First-principles data

Formula & Symmetry & observed & Functional & Result \\
\hline
Th3N4 & R-3m & formation enthalpy = -1290 kJ/mol (298 K, direct measurement of the heat of formation) & GGA-PBEsol & formation energy -1.68 eV per atom \\
full-Heusler Ru$_2$TiGe & - & - & LDA & volume 13.3 Å³ per atom \\